Calculated properties

crystal	space group	system	functional	result	experimental value
TiAu2	I4/mmm, No. 139	-	DFT-r2SCAN	average formation energy E_f for a vacancy set 1.22 eV	-
rock-salt CaTe	Fm-3m	-	DFT-r2SCAN	cell volume per atom 32.5 Å^3/atom	volume 31.93 Å³/atom (diffraction)
Y15CrO16(O2)8(20-1) surface	Cm, No. 8	-	DFT-r2SCAN	surface energy per unit area 1.02 J m⁻²	-
LaRu2Ge2	I4/mmm	-	DFT-r2SCAN	magnetization M 0.00 μB per atom	-
KLiSe	P4/nmm	no spin	DFT-r2SCAN	incompressibility 26 GPa	-
CuAgAu2	P4/mmm, No. 123	-	DFT (LDA)	ΔH_f -0.06 eV per atom	-
Ti4NbC4	I4/m	-	DFT-r2SCAN	D_calc 5.34 g cm⁻³; energy relative to competing phases 41 meV/atom; atomization energy per atom 7.06 eV per atom; density of states at the Fermi level 0.42 per eV per atom	-
TaCu2	P6/mmm, No. 191	-	DFT-r2SCAN	cell volume per atom 13.5 Å^3/atom	-
Ti4N(010) surface	Cmmm, No. 65	-	DFT-r2SCAN	E_vac − E_F 3.87 eV	-
BaSn3S4(210) surface	P21/m, No. 11	-	r2SCAN+rVV10	ionization energy (IE) calculated with a semilocal XC functional 3.83 eV; E_vac − E_CBM (semilocal DFT) 2.98 eV	-
La6InSi2	Immm	-	DFT-r2SCAN	ΔH_f -0.56 eV per atom	-
Bi8MoAs7S24	P1	-	DFT-HSE06	calculated energy band gap 1.58 eV	-